First-principles data

AgCdGaSe₃ (space group Cm, No. 8) / TM (remark: doubtful: the gap is so narrow that the bands may be crossed or inverted) / calculated energy band gap: 0.08 eV
GaN (space group R3m, No. 160), pressurized to 7.5 GPa / r²SCAN / V/N: 11.0 Å^3/atom; vs experiment: GaN (P63mc) at ambient pressure: volume 11.52 Å³/atom (diffraction)